At the DFT-PBEsol level, TiCr5 (C2/m, #12) ((010)-plane biaxial strain: -0.8%) (remark: without LO-TO splitting) shows a highest zone-center phonon frequency of 367 cm⁻¹.
In experiments on unstrained GaSe (phase not stated), the density is 5.03 g/cm³ (298 K). According to HSE06+D3, γ′-gallium selenide (R-3m, #166) ((0001)-plane biaxial strain: -3%) has a lattice constant a of 3.659 Å, a lattice constant c of 24.82 Å, a density of 5.149 g/cm³, a mean distance to the nearest neighbour of 2.429 Å, a shortest distance from Ga to its first shell of neighbours of 2.429 Å and a longest distance from Ga to its first shell of neighbours of 2.441 Å.
At the DFT-HSE06 level, GaAlSSe2 (Cc, #9) shows a calculated band gap of 3.24 eV.
At the OFR2 level, AlB4N5 (Imm2) shows a volume of 6.8 Å³ per atom.
According to MACE-MPA-0 (machine-learned potential), La2RuC (Immm, #71) has a volume of 26.4 Å³ per atom.
At the SevenNet-0 (machine-learned potential) level, LaSc3O6 (R3) shows a bulk modulus of 142 GPa.
At the DFT-r2SCAN level, BaAg2SiTe3Se (Cm) shows a density of 5.664 g/cm³, a mean distance to the nearest neighbour of 2.637 Å, a lattice constant a of 8.914 Å, a lattice constant b of 10.65 Å, a lattice constant c of 6.762 Å and a β of the conventional cell of 129.6 °.
As measured, unstrained ZrB2 (P6/mmm) has a volume of 10.18 Å³/atom (diffraction). According to MACE-MPA-0 (machine-learned potential), AlB2-type zirconium diboride (P6/mmm, #191) ((10-10)-plane biaxial strain: -0.5%) has a volume of 10.4 Å³ per atom.
According to DFT-HSE06, Sc2InAlN4 (P4mm, #99) has a lattice constant a of 3.158 Å, a lattice constant c of 8.804 Å, a density of 5.443 g/cm³ and a mean distance to the nearest neighbour of 2.123 Å.
According to DFT-PBEsol, B7P4Sb3 (R3m, #160) (remark: without LO-TO splitting) has a highest zone-center phonon frequency of 784 cm⁻¹.
At the SOGGA11 level, HgPb2Cl4 (C2/m, #12) shows a mean electronic relative permittivity of 3.863 and a long-wavelength refractive index (mean over directions) of 1.965.
At the DFT-PBEsol level, RaPdCl6 (R-3m, #166) shows a formation energy of -1.25 eV per atom.
At the DFT-PBEsol level, YZn3Ru2 (Cmmm) shows a bulk modulus of 140 GPa.
According to DFT-r2SCAN, Al4GaNAs4 (I-4, #82) has a calculated band gap of 1.67 eV.
According to DFT-PBEsol, Nb2PdSi2 (Immm) (+1.5% uniaxial strain along [100], other dimensions held) has a lowest optical phonon at the zone centre (negative if imaginary) of 112.0 cm⁻¹.
According to DFT-PBEsol, ZrNbGaC (P-6m2, #187) has a bulk modulus of 166 GPa.
At the AM05 level, potassium azide (R-3m, #166) shows a calculated band gap of 4.33 eV.
According to DFT-PBEsol, LaAg2Zn (R-3m, #166) has an elastic constant C13 of 50.33 GPa, an elastic constant C33 of 82.04 GPa, an elastic constant C44 of 25.34 GPa, a Drude plasma energy (mean over directions) of 5.058 eV, a Drude plasma energy (in the basal plane) of 5.793 eV and a Drude plasma energy (along c) of 3.105 eV.
According to DFT-HSE06, YNiBi (P6_3/mmc, #194) has a formation energy of -0.71 eV per atom.
At the DFT-PBEsol level, CaCdAl8O14 (C2) (+1.5% uniaxial strain along [010]) shows an energy relative to the unstrained cell of 1.285 meV/atom and a uniaxial stress, positive in tension of 2.287 GPa.
According to DD-r²SCANH, CsNaSeF6 (P312, #149) ((0001) biaxial strain, ε∥ = +2%, ε⊥ = 0) has a calculated smallest direct gap of 8.674 eV.
At the DFT-r2SCAN level, In2NAs (P3m1) (remark: doubtful: two programs disagree under PBEsol) shows a resistivity times mean free path, ρλ (along c) of 107.3 10⁻¹⁶ Ω m².
According to DFT (LDA), VPd5Zn (P4/mmm) has a density of states within about 0.2 eV of the Fermi level of 0.464 states/eV per atom.
At the DFT (LDA) level, Y2Si2Se7 (C2/m, #12) shows a formation energy of -0.88 eV per atom.
Measurements on Au3Cu (ordered L1_2, Pm-3m) find a band gap of 0 eV (metallic, no gap). According to DFT-HSE06, Au3Cu (P6_3/mmc, #194) has a calculated band gap of 0.00 eV.
At the MS1 level, KTlH2Cl4 (I422, #97) shows a formation energy of -1.01 eV per atom.
According to MS1, SrTiSi2O7 (Cmcm, #63) ([001] axis strained uniaxially by +1.5%) has an energy relative to the unstrained cell of 2.137 meV/atom and a uniaxial stress, positive in tension of 3.887 GPa.
At the r²SCAN+D3(BJ) level, Cd3SnSe4 (I-42m, #121) ([100] axis strained uniaxially by +1%) shows a volume of 30.7 Å³ per atom.
At the DFT-PBEsol level, Na2TiTeO6 (R3) (-2.4% biaxial strain in the (0001) plane, other dimensions held) shows a lowest optical phonon at the zone centre (negative if imaginary) of 161.5 cm⁻¹.
At the r²SCAN+D3(BJ) level, Sb2Se2Te (R-3m, #166) (-3% [0001] uniaxial strain, lateral dimensions fixed) shows an energy relative to the unstrained cell of 3.689 meV/atom and a uniaxial stress, positive in tension of -1.422 GPa.
According to DFT-r2SCAN, MgHgS2 (P-4m2, #115) (1 GPa) has a volume of 23.9 Å³ per atom.
At the PET-OMat-S (machine-learned potential) level, B5N4P (I-4, #82) shows a volume of 7.0 Å³ per atom.